Calculated properties

TaCrGe (P-62m) was studied in DFT-r2SCAN, where its volume equals 14 Å³ per atom. Ga₃Al₃N₄As₂ (P3m1) was studied in MACE-MPA-0 (machine-learned potential), where its volume equals 14 Å³ per atom. Within GAM, CaSbNO₂ (I4/mcm) is found to have a volume of 12 Å³ per atom. NbMo₂Si₃C₆ (P3m1) was studied in DFT (LDA), where its density of states within about 0.4 eV of the Fermi level equals 0.365 states/eV per atom. Ga8TeSe4S3 (P3m1) (at 1 GPa) was studied in mBEEF, where its calculated smallest direct gap equals 0.704 eV. Ti₂WMoSe₈ (Cm) was studied in r²SCAN+rVV10, where its mean distance from the W site to its 6 nearest neighbours equals 2.539 Å. As measured, In0.5Ga0.5N (alloy, wurtzite, P63mc) has a band gap of 1.75 eV (film, 295 K, optical absorption). Within GW (G0W0 from PBE), InGaN2 (P3m1) is found to have a calculated band gap of 0.7 eV. Within r²SCAN+D3(BJ), C10H10O4Se2 (P-1) is found to have a calculated band gap of 3.0 eV. Within DFT (LDA), BaSnHf₂O₆ (Fm-3m) is found to have a volume of 14 Å³ per atom. Within r²SCAN+rVV10, Li3Ag2Cu (Amm2) (-3% biaxial strain in the (001) plane) is found to have a volume of 15 Å³ per atom. In5AlP6 (Pm) (+0.75% biaxial strain in the (010) plane) was studied in MACE-MPA-0 (machine-learned potential), where its energy relative to the unstrained cell equals 1.193 meV/atom and its mean in-plane stress, positive in tension equals 0.991 GPa. WCo₇ (Fm-3m) was studied in BEEF-vdW, where its formation energy equals 0.1 eV per atom. W₆AgSe₈ (R-3) was studied in DFT-r2SCAN, where its density of states within about 0.4 eV of the Fermi level equals 0.523 states/eV per atom, its shear modulus (Hill average) equals 20.26 GPa, its Young's modulus (Hill average) equals 53.92 GPa, its elastic constant C11 equals 64.54 GPa, its elastic constant C12 equals 30.38 GPa and its elastic constant C13 equals 43.10 GPa. SrMgZnF₆ (P312) (-0.5% biaxial strain parallel to (0001)) was studied in DFT-PBEsol, where its volume equals 14 Å³ per atom. Within SevenNet-0+D3(BJ) (machine-learned potential), ScY₆GaN₈ (P3m1) is found to have a formation energy of -1.5 eV per atom. When Te (P3121) is measured, the volume is 33.99 Å³/atom (diffraction). Within DFT-HSE06, Te (P3₁21) is found to have a volume of 36 Å³ per atom.